stannite-type FeCu2GeS4, uniaxial [001] strain of +0.8% / DFT (PBE) (remark: not the ground state) / V/N 18.8 Å³/atom; vs expt.: unstrained FeCu2GeS4 (I-42m): volume = 18.63 Å³/atom (diffraction)